DFT results

Task: estimate the PBEsol+D3(BJ) result for Ga1 P1 (biaxially strained by -2% in the (001) plane) (remark: without LO-TO splitting).
Answer: highest optical phonon frequency at Γ 389 cm-1
As measured, unstrained Ga1 P1 (F-43m) has a highest zone-centre phonon of 364.2 cm⁻¹ (far-infrared ellipsometry).